{"formula": "TiNbO4", "sg": "Pmn21", "case": "+2.4% biaxial strain in the (100) plane, other dimensions held", "xc": "SevenNet-l3i5 (machine-learned potential)", "energy relative to the unstrained cell [meV/atom]": 16.77, "mean in-plane stress, positive in tension [GPa]": 8.923}
{"formula": "NaBBr₄", "sg": "Cmcm", "xc": "PET-OMAD-S+D3(BJ) (machine-learned potential)", "volume [Å³ per atom]": 26.4}
{"formula": "Ga-II", "sg": "I-43d", "case": "-1% biaxial strain in the (111) plane", "xc": "DFT-PBE", "volume [Å³ per atom]": 18.8, "observed": "unstrained Ga (Cmcm): volume = 18.63 Å³/atom (220 K, diffraction)"}
{"formula": "ordered Sn₀.₂₅Ge₀.₃₇₅Si₀.₃₇₅", "sg": "Cm", "case": "+0.5% uniaxial strain along [100]", "xc": "DFT-PBE", "longest distance from Ge to its first shell of neighbours [Å]": 2.673, "mean transverse strain [%]": -0.091}
{"formula": "Mg₅S₂Se₂Te", "sg": "I-4m2", "xc": "PET-OMAD-S+D3(BJ) (machine-learned potential)", "bulk modulus [GPa]": 50}
{"formula": "cubic SrVO₃", "case": "-0.5% biaxial strain in the (110) plane", "xc": "DFT-PBE", "remark": "doubtful", "net magnetic moment [μB per atom]": 0.07}
{"formula": "BaCuF₄", "sg": "Cmc2₁", "case": "-1% uniaxial strain along [001]", "xc": "PET-OMAD-S (machine-learned potential)", "energy relative to the unstrained cell [meV/atom]": 0.257, "uniaxial stress, positive in tension [GPa]": -0.600}
{"formula": "GaAl₂N₃", "sg": "P3m1", "case": "P3m1 order with 33% unlike pairs", "xc": "PET-OMat-S (machine-learned potential)", "energy relative to the P63mc order [meV/atom]": 0.025}
{"formula": "Mn2Co2N", "sg": "Cmmm", "xc": "PET-OMat-S (machine-learned potential)", "volume [Å³ per atom]": 10.2}
{"formula": "NaLiNb2O6", "sg": "R3", "case": "-0.5% biaxial strain in the (10-10) plane", "xc": "PET-OMAD-S (machine-learned potential)", "volume [Å³ per atom]": 11.3}
{"formula": "SbNbS4", "sg": "Cm", "xc": "DFT (LDA)", "density of states within about 0.2 eV of the Fermi level [states/eV per atom]": 0.241}
{"formula": "cubic Ba₂CaWO₆", "case": "-1.6% biaxial strain in the (001) plane", "xc": "DFT-PBEsol", "remark": "doubtful", "hole mass (harmonic mean over directions) [m_e]": 1.637}